In6PAs4Sb (R3) was studied in HSE06, where its calculated minimum direct energy gap equals 0.304 eV.

rock-salt YN (Fm-3m) was studied in HSE03, where its calculated minimum direct energy gap equals 1.316 eV. In experiments on it, the smallest direct gap is 1.45 eV (powder, optical absorption edge).

Li8PtO6 (R-3) (at 2.5 GPa) was studied in PBEsol, where its calculated minimum direct energy gap equals 2.242 eV.

SrAl2SnO6 (I-42m) was studied in PBEsol, where its calculated minimum direct energy gap equals 0.963 eV.

Within PBE0@PBE, an ultrathin sheet of indium monosulfide (biaxial in-plane strain ε = +1.5%) is found to have a calculated minimum direct energy gap of 3.255 eV.

ordered Ta0.25Nb0.75N (C2, #5) was studied in HSE06, where its calculated minimum direct energy gap equals 1.167 eV.

GeHfO4 (P21) was studied in PBEsol, where its calculated minimum direct energy gap equals 4.694 eV.

An ultrathin sheet of Ga3TeS2 was studied in HSE06@PBE, where its calculated minimum direct energy gap equals 2.386 eV.

cesium hexafluorobismuthate (R-3, #148) was studied in PBE+D3(BJ), where its calculated minimum direct energy gap equals 3.295 eV.

ordered W0.5Mo0.5S1.5Te0.5 (P3m1, #156) was studied in GW (G₀W₀@PBE), where its calculated minimum direct energy gap equals 1.647 eV.

Si2CO6 (C222) was studied in HSE06@PBE, where its calculated minimum direct energy gap equals 7.965 eV.

CsGaS2-mC16 (C2/c, #15) ((001)-plane biaxial strain: +2.4%) was studied in RPBE, where its calculated minimum direct energy gap equals 2.959 eV.

Within HSEsol, Mg4TiN4 (P-43m, #215) is found to have a calculated minimum direct energy gap of 3.841 eV.

Within HSE06@PBE, MoSeTe (R3m, #160) is found to have a calculated minimum direct energy gap of 1.815 eV.

Within HSE06@PBE, Rb3Cl2Br (P-6m2, #187) (uniaxial strain ε = -1.2% along [0001]) is found to have a calculated minimum direct energy gap of 5.402 eV.

Within r2SCAN, In6AsSb5 (P3m1, #156) ((0001)-plane biaxial strain: +2%) (remark: doubtful: the gap is so narrow that the bands may be crossed or inverted) is found to have a calculated minimum direct energy gap of 0.134 eV.